Simulation summary

## C in Fd-3m, +1.5% uniaxial strain along [001]
GGA-PBE results
wavenumber of the lowest-lying optical phonon at the Brillouin zone centre (negative if imaginary): 1268 cm⁻¹
⟨ε$_∞$⟩: 5.879
zero-frequency electronic refractive index (directional average): 2.425
birefringence Δn (n$_e$ − n$_o$): 0.037
expt.: unstrained C (Fd-3m): electronic permittivity 5.7; unstrained C (diamond, Fd-3m): refractive index 2.42 (average index); unstrained C (graphite, P63/mmc): size of the birefringence 0.5 (single crystal)

## tetragonal InSc$_2$YN$_4$ in I$\bar{4}$m2, no. 119
PET-OMat-S (machine-learned potential) results
wavenumber of the lowest-lying optical phonon at the Brillouin zone centre (negative if imaginary): 116.9 cm⁻¹

## rhombohedral gallium(II) sulfide (GaS) in R$\bar{3}$m, no. 166, +2.4% biaxial strain parallel to (0001)
PBE+D3(BJ) results
wavenumber of the lowest-lying optical phonon at the Brillouin zone centre (negative if imaginary): 70.37 cm⁻¹

## MoSSe, ultrathin sheet
Stillinger-Weber (force field) results
wavenumber of the lowest-lying optical phonon at the Brillouin zone centre (negative if imaginary): 201.6 cm⁻¹